Simulation summary

Calculations on rhombohedral Fe2Co2Ni (R3m) with SevenNet-0 (machine-learned potential) yield a bulk modulus of 104 GPa.

Calculations on Zr2CIn MAX phase (P63/mmc) with DFT (PBEsol) yield a bulk modulus of 129 GPa. In the lab, it shows a bulk modulus of 127 GPa (MAX phase).

With DFT (PBE), we obtain for cubic TiBiO3 (Pm-3m) a bulk modulus of 176 GPa.

Calculations on trigonal ordered Sc0.5Al0.5N (P3m1) (under 5 GPa) with PET-OMat-S (machine-learned potential) yield a bulk modulus of 171 GPa.

With PET-OMat-S (machine-learned potential), we obtain for cubic FeTi (Pm-3m) a bulk modulus of 183 GPa.

Calculations on TaSiC2 (P3m1) with PET-OMat-S (machine-learned potential) yield a bulk modulus of 191 GPa.

With rigid-ion Morse (force field), we obtain for tetragonal SiO2 (I41/amd) (remark: doubtful: it relaxed to a cell whose proportions differ from the given one's by over 8%) a bulk modulus of 261 GPa. Experiment gives SiO2 (amorphous, fused quartz) a bulk modulus of 36.5 GPa (approximate).

With DFT (PBE), we obtain for cubic HfOS (P213) a bulk modulus of 138 GPa.

With r2SCAN meta-GGA, we obtain for hexagonal NbP (P-6m2) a bulk modulus of 192 GPa. Experiment gives NbP (I41md) a bulk modulus of 207 GPa (synchrotron XRD in a diamond anvil cell).

With DFT (PBEsol), we obtain for fluorite-type AuGa2 a bulk modulus of 87 GPa.

With DFT (PBEsol), we obtain for calcite-type ScBO3 a bulk modulus of 172 GPa. In the lab, it shows a bulk modulus of 166 GPa (synchrotron powder XRD in a diamond anvil cell at room temperature).

With PET-MAD-S 1.6 (machine-learned potential), we obtain for cubic AgWO3 (Pm-3m) a bulk modulus of 243 GPa.

With DFT (PBE), we obtain for cubic Sb (Pm-3m) a bulk modulus of 55 GPa. In the lab, Sb (R-3m) shows a bulk modulus of 38.3 GPa (298 K, isothermal).

Calculations on In4GaAlN6 (P3m1) with PET-MAD-S 1.6 (machine-learned potential) yield a bulk modulus of 154 GPa.

With DFT (PBE), we obtain for orthorhombic ordered Ta0.5Nb0.5N (Pmm2) a bulk modulus of 326 GPa.

Calculations on trigonal S (P3121) with r2SCAN meta-GGA (remark: doubtful: it relaxed to a cell whose proportions differ from the given one's by over 8%) yield a bulk modulus of 12 GPa. Experiment gives S (orthorhombic, Fddd) a bulk modulus of 7.7 GPa.

With PET-OMAD-S (machine-learned potential), we obtain for trigonal Mg3SeTe2 (P3m1) a bulk modulus of 37 GPa.

Calculations on cubic perovskite YAlO3 (Pm-3m) with optB88-vdW yield a bulk modulus of 206 GPa. In experiments on YAlO3 (Pnma), the bulk modulus is 192 GPa (isothermal equation of state from diffraction to 8.8 GPa).

Calculations on trigonal BaBrI (P3m1) with optB88-vdW yield a bulk modulus of 13 GPa.

Calculations on BePbAs2 (R3m) with PET-MAD-S 1.6 (machine-learned potential) yield a bulk modulus of 57 GPa.

With MACE-MPA-0 (machine-learned potential), we obtain for monoclinic Zr2TiMoSi8 (P2) a bulk modulus of 168 GPa.

Calculations on Ag2GaAlO4 (P-3m1) with MACE-MPA-0 (machine-learned potential) yield a bulk modulus of 148 GPa.

With PET-OMat-S (machine-learned potential), we obtain for rhombohedral Mg2AlNbS6 (R3) a bulk modulus of 50 GPa.

With SevenNet-l3i5 (machine-learned potential), we obtain for cubic Fe (Fm-3m) a bulk modulus of 123 GPa. When Fe (Im-3m) is measured, the bulk modulus is 170 GPa (isothermal).

With revPBE, we obtain for rhombohedral ordered Cs0.5Na0.5F (R-3m) a bulk modulus of 27 GPa.

Calculations on trigonal HfTi2CN2 (P3m1) with PET-OMAD-S (machine-learned potential) yield a bulk modulus of 250 GPa.

Calculations on α-Sn with DFT (PBEsol) yield a bulk modulus of 42 GPa. Experiment gives Sn (Fd-3m) a bulk modulus of 42.5 GPa (semiconducting form).

Calculations on cubic ordered Zn0.25Cd0.75Se (P-43m) with Stillinger-Weber (force field) yield a bulk modulus of 57 GPa.

With PET-OMat-S (machine-learned potential), we obtain for tetragonal Zr8N5 (P-4m2) a bulk modulus of 164 GPa.

Calculations on tetragonal ordered In0.5Sc0.5N (P-4m2) with PET-OMAD-S (machine-learned potential) yield a bulk modulus of 136 GPa.

With DFT (PBE), we obtain for tetragonal ordered Hg0.5Zn0.5S0.5Te0.5 (P-4m2) a bulk modulus of 46 GPa.

Calculations on trigonal CuZnO2 (P3m1) with MACE-MPA-0 (machine-learned potential) yield a bulk modulus of 128 GPa.